First-principles data

In experiments on B6As (R-3m), the smallest direct gap is 3.46 eV (film, room-temperature spectroscopic ellipsometry). According to HSE06, B6As (space group Cmce) has a calculated minimum vertical gap between the valence and conduction bands of 3.85 eV.
At the r2SCAN+U level, V4Mn5Mg7O16 (space group P-4m2) shows a density ρ of 4.66 g cm⁻³ and an energy relative to competing phases of 52 meV per atom.
According to r2SCAN, Ir3Fe (space group I4/mmm) has a volume magnetization μ0M of 0.75 T, a magnitude of the spin polarization at the Fermi level of 1 % and a magnetic energy difference ΔE = E_other − EFM (lowest-energy other order) of 5 meV per magnetic atom.
At the r2SCAN+U level, brannerite-type V2ZnO6 shows a formation energy of -2.20 eV atom⁻¹.
At the HSE06 fit to orders, Monte Carlo level, MnLiSb (space group P4/nmm) (remark: classical, and 444 K with the quantum factor) shows an antiferromagnetic ordering temperature T_N by HSE06 total-energy mapping of 309 K.
At the r2SCAN level, GaMn4Li2Ge (space group P4/mmm) shows an elastic shear modulus of 47 GPa and a Young's modulus of 116 GPa.
At the r2SCAN level, the (111) surface of MoMn (space group Fd-3m) shows a surface energy per unit area of 2.78 J m⁻².
According to r2SCAN, WC (space group I4_1md) has a net spin moment of 0.00 μB/atom.
At the PBEsol+DMFT at 600 K with J = 0.2 eV and a fixed double counting, paramagnetic level, VZnN2 (space group I-42d) (j: 0.2, double counting: fixed, bands: pbesol, kelvin: 600) shows a DMFT gap in the paramagnetic phase of 0.0 eV, a DMFT mass renormalization of 1.43, a Sommerfeld constant per formula unit calculated within DMFT of 15.6 mJ/(mol K²), a DMFT long-time local moment along one axis in the paramagnetic state, maximum over sites of 0.37 Bohr magnetons and a largest equal-time local moment ⟨m_z²⟩^(1/2) from dynamical mean-field theory (DMFT) of 1.58 Bohr magnetons.
At the r2SCAN level, InBS3 (space group P-1) shows a net spin moment of 0.00 μB/atom.
As measured, FeF3 (R-3c) has a volume of 12.98 Å³/atom (diffraction). According to r2SCAN+U, FeF3 (space group P6_322) has a volume of 11.8 A^3/atom.
According to HSEsol, MgSiSb2 (space group I-42d) has a formation energy of -0.10 eV atom⁻¹.